Computed values

| compound | space group | experiment | theory | cell volume per atom [Å3/atom] |
|---|---|---|---|---|
| Zr4SiN3 | P2/m | - | PBEsol | 13.7 |
| Cu2SeBr | R3m | - | PBEsol | 20.9 |
| Bi2Sb6SeSTe10 | Pm | - | revPBE+D3(BJ) | 29.8 |
| Ru-Cu-Ag compound RuCuAg | I4mm, tetragonal | - | PBEsol | 13.8 |
| PbSnO2 (lead tin oxide) | P21/m, monoclinic | - | rev-vdW-DF2 | 19.2 |
| Ti3SnO8 (titanium tin oxide) | R-3, rhombohedral | - | rigid-ion Morse (force field) | 10.2 |
| WMoS4 (tungsten molybdenum sulfide) | P-6m2, hexagonal | - | PBE+D3(BJ) | 17.4 |
| YGe2TaO8 | I-4 | - | LDA | 10.3 |
| MgZnO2 | P3m1 | - | PET-OMat-S (machine-learned potential) | 12.3 |
| Bi2Sb2SeTe5 | P1, triclinic | - | LDA | 30.8 |
| ilmenite magnesium titanate | - | volume 10.25 Å³/atom (diffraction) | rigid-ion Morse (force field) | 10.6 |
| Sb4Se3Te3 | Pm, monoclinic | - | PET-OMat-S+D3(BJ) (machine-learned potential) | 29.3 |